Calculated properties

Experimentally, C9H4Cl3IO (P-1) has a = 4.266, b = 10.494, c = 13.381 Å (single crystal, 296 K, single-crystal X-ray diffraction, on the paper's own axes). When C9H4Cl3IO (P-1) (at a pressure of 6 GPa) is calculated with r2SCAN+D3(BJ), the unit-cell edge length a is 3.699 Å, the unit-cell edge length b is 9.577 Å, the c is 12.59 Å, the volumetric mass density is 2.829 g/cm^3, the average nearest-neighbour interatomic distance is 1.327 Å and the shortest bond length from Cl to its first coordination sphere is 1.705 Å.
When HfRh5 (Cmmm) ((100)-plane biaxial strain: -1.5%) is calculated with r²SCAN, the unit-cell edge length a is 3.925 Å, the unit-cell edge length b is 11.56 Å, the c is 3.812 Å, the volumetric mass density is 13.30 g/cm^3, the average nearest-neighbour interatomic distance is 2.689 Å and the shortest bond length from Hf to its first coordination sphere is 2.736 Å.
We ran r²SCAN on Cu2InGaTe4 (I-42m) and found that its unit-cell edge length a is 6.142 Å, its c is 12.21 Å, its volumetric mass density is 5.926 g/cm^3 and its average nearest-neighbour interatomic distance is 2.618 Å.
We ran r²SCAN on CoCrMn14 (P4/mmm) (at a pressure of 4 GPa) and found that its unit-cell edge length a is 4.903 Å, its c is 6.888 Å, its volumetric mass density is 8.827 g/cm^3, its average nearest-neighbour interatomic distance is 2.434 Å, its shortest bond length from Cr to its first coordination sphere is 2.451 Å and its longest Cr bond length in the first coordination shell is 2.461 Å.